Formula & Space group & Method & Result & experiment \\
\hline
Cu3AsS4 & Pmn21 & PET-OMAD-S (machine-learned potential) & formation enthalpy -0.24 eV per atom & formation enthalpy -172.2 kJ/mol (powder, 298 K, EMF) \\
tantalum monoarsenide & No. 225 & r2SCAN meta-GGA & mean atomic volume 18.0 Å^3/atom & - \\